Computed values

- cubic Cu in Fm-3m: GGA-PBEsol electronic density of states at the Fermi level N(EF) 0.297 states/eV per atom, mean carrier speed at the Fermi energy 11.01 10⁵ m/s, arithmetic mean of the Voigt and Reuss shear moduli 58.83 GPa, VRH Young's modulus 157.8 GPa, elastic stiffness c11 205.6 GPa, elastic stiffness c12 145.6 GPa [lab value: shear modulus = 48.3 GPa (293 K, 99.9% purity), Young's modulus = 130 GPa (fcc), C11 = 168.4 GPa (cubic, single crystal, 298 K), C12 = 123 GPa (fcc, single crystal, 298 K)]
- monoclinic indium gallium oxide InGa3O6 in Cm, (001) plane strained biaxially by +1.5%: GGA-PBE me* 0.20 m_0
- TiO2 in P3121, +1% uniaxial strain along [11-20]: GGA-PBE calculated band gap Eg 3.4 eV [lab value: unstrained TiO2 (phase not stated): band gap = 3.2 eV (pure)]
- monoclinic PdNiPt2Ge2Si2 in Pm: GGA-PBE DOS near EF (about ±0.2 eV) 0.293 states/eV per atom
- O3-CoNaO2, uniaxial strain ε = -1.5% along [0001]: GGA-PBEsol (remark: without LO-TO splitting) highest optical phonon frequency at Γ 581 cm^-1 [lab value: unstrained CoNaO2 (R-3m): highest zone-centre phonon = 586 cm⁻¹ (powder, Raman scattering)]
- tetragonal strontium zinc nitride Sr2ZnN2 in I4/mmm, (100) plane strained biaxially by -1%: LDA (remark: doubtful) me* 0.56 m_0
- W3Mo4 in Fmmm, +1.6% biaxial strain in the (001) plane: EAM (force field) atomic volume 16 Å3/atom
- trigonal PbZnPAs in P3m1: LDA lowest optical-branch frequency at the BZ center (negative for an imaginary mode) 39.20 cm^-1